DFT results

At the TM level, a C-for-N substitution in hexagonal Sr3IrN3 [P63/m] (site fraction 1/12) (remark: doubtful: it includes the strain energy of another functional's geometry) shows a ΔE_sub of 1.5 eV. According to DFT (LDA), a Bi-for-Se substitution (4-fold site) in tetragonal NaSe2 (sodium tetraselenide) [I-42d] (site fraction 1/32) (remark: doubtful: it includes the strain energy of another functional's geometry) has a ΔE_sub of 1.0 eV. At the DFT-PBEsol level, hexagonal Zr6IrBi2 [P-62m] shows a formation energy per atom of -0.5 eV/atom. According to r2SCAN+SOC, the (110) facet of tetragonal Ti5Rh4Pt [P4/mmm] (8.2 Å thick) has a calculated band-gap energy of 0.0 eV. At the BEEF-vdW level, Al substituting for Ga in CrPt6Ga [P4/mmm] (1 in 4) shows a N(E) within ~0.4 eV of E_F of 0.944 states/eV per atom, a near-E_F spin polarization of 41.33 %, a total spin magnetic moment of the cell of 10.88 μ_B and a maximum site-projected spin moment of 2.866 μ_B. According to DFT-r2SCAN, monoclinic Ga4Al3InAs4Sb4 [Cm] has a density ρ of 4.810 g/cm3, an average nearest-neighbor distance ⟨d_NN⟩ of 2.551 Å, a cell parameter a of 14.70 Å, a unit-cell edge length b of 8.464 Å, a unit-cell parameter c of 8.571 Å and an interaxial angle β in the conventional cell of 125.2 degrees. At the DFT-HSE06 level, a neutral Ta vacancy (14-fold site) in Ta4V3 [P6/mmm] (28-atom cell) shows a N(E) within ~0.4 eV of E_F of 0.745 states/eV per atom. At the DFT-HSE06 level, the (110) surface of Co2Pt3 [I4/mmm] (3.8 Å film) (remark: doubtful: it includes the strain energy of another functional's geometry) shows an E_surf of 2.1 J/m^2. At the TM level, a neutral S vacancy (6-fold site) in tetragonal La6YS8 [I4/mmm] (30-site supercell) shows a N(E) within ~0.4 eV of E_F of 0.451 states/eV per atom. According to DFT-HSE06, the (11-20) surface of GaBP2 [P3m1] (7.0 Å film) has an ionization energy of 5.8 eV. According to vdW-DF-cx, a (001) slab of LaBiO4 (with a thickness of about 10 Å, orientation given in the ordered crystal's own axes) has an ionization energy of 5.9 eV. According to DFT-HSE06, a Ca-for-K substitution (9-fold site) in trigonal KInBr3 [P-3] (site fraction 1/8) has a cell parameter a of 8.661 Å, a unit-cell parameter c of 10.97 Å, a mean dopant-site bond length (CN = 9) of 3.269 Å and a change in cell volume per atom of -0.831 %. At the rVV10 level, a nanosheet of monoclinic VSn3SSe7 [Cm] (1 monolayer) shows an E_vac − E_F of 5.7 eV. At the DFT-HSE06 level, a neutral O vacancy (next to 1 Hf and 2 Mn) in monoclinic HfMnO4 [P2/c] (24-site supercell) (remark: not the ground state) shows a calculated widest gap in the density of states around E_F of 2.042 eV, a calculated energy of the lowest unoccupied state relative to the highest occupied state of 2.042 eV, a total spin magnetic moment of the cell of 14 μ_B and a maximum site-projected spin moment of 3.670 μ_B. When Fe3Ge (Pm-3m) is measured, the ordered moment is 2.2 μB (for Fe, magnetization and Mossbauer spectroscopy). At the AM05 level, Fe3Ge [Pm-3m] shows a N(E) within ~0.4 eV of E_F of 0.943 states/eV per atom, a near-E_F spin polarization of -56.15 % and a maximum site-projected spin moment of 2.143 μ_B. At the DFT-r2SCAN level, a neutral Ga vacancy in rhombohedral Mg2In3GaO8 [R-3m] (56-site supercell) shows a total spin magnetic moment of the cell of 3 μ_B and a maximum site-projected spin moment of 0.368 μ_B. According to DFT-HSE06, orthorhombic Cs2PtSSe [Imm2] has a cell parameter a of 3.762 Å, a unit-cell edge length b of 10.63 Å and a unit-cell parameter c of 7.742 Å. According to MACE-MPA-0 (machine-learned potential), a neutral Rb interstitial in RbCl2 [I4/mmm] (30-atom cell, Rb-rich) has a ΔE_f of -2.9 eV. At the rVV10 level, a nanosheet of trigonal ZrP2O6F2 [P-3m1] (3-layer slab) shows an ionization energy of 8.1 eV. According to HSEsol, triclinic Cu3NiV4O14 [P1] has a volume per atom of 13 Å³ per atom. According to HSE03, a Co-for-Fe substitution in calcite-type ferric borate (site fraction 1/8) has a total spin magnetic moment of the cell of 1 μ_B and a maximum site-projected spin moment of 4.243 μ_B. According to MACE-MPA-0 (machine-learned potential), monoclinic TiTa2W8 [C2/m] has a bulk elastic modulus of 314 GPa. According to r2SCAN+rVV10, the (010) facet of orthorhombic Au4CuGa [Cmmm] (10.9 Å thick) has an E_vac − E_F of 5.0 eV. According to DFT-HSE06, a (001) slab of ScVSb (with a thickness of about 13 Å, orientation given in the ordered crystal's own axes) has a N(E) within ~0.2 eV of E_F of 0.436 states/eV per atom. At the DFT (LDA) level, rhombohedral MnPt2Al4 [R-3m] shows a net magnetic moment μ of 0.3 μB per atom. According to vdW-DF-C09, the (010) facet of orthorhombic Cs2NiPo2 [Immm] (12.6 Å thick) (remark: doubtful: it includes the strain energy of another functional's geometry) has an E_surf of 0.5 J/m^2. At the DFT (LDA) level, the (100) surface of Pd2Au3Sn2 [C2/m] (13.8 Å film) (remark: doubtful: it includes the strain energy of another functional's geometry) shows an E_surf of 1.2 J/m^2. At the DFT-HSE06 level, the (100) surface of Au5Cu4Ga2 [C2/m] (8.5 Å film) shows an E_vac − E_F of 4.5 eV. According to r2SCAN+D3(BJ), the (100) facet of tetragonal YRh2Zn2 [P4/mbm] (18.0 Å thick) has an E_surf of 2.2 J/m^2. According to MS1, a (110) slab of SrTl (thickness ~8 Å, Mg replacing the outermost Sr atoms) (remark: doubtful) has a N(E) within ~0.2 eV of E_F of 0.661 states/eV per atom. At the N12 level, monoclinic In6AlGaAs2Sb6 [Cm] shows an E_mix (ref. In3GaAsSb3 and In3AlAsSb3, both R3m) of 0.396 meV per atom. According to OFR2, tetragonal Ge3Si2C [I-4m2] has a N(E) within ~0.2 eV of E_F of 0.038 states/eV per atom.